Computed values

## LiInS2 (P3m1)
DFT-r2SCAN results
average volume per atom: 20.5 A^3/atom
lab value: LiInS2 (Pna21): volume = 22.43 Å³/atom (diffraction)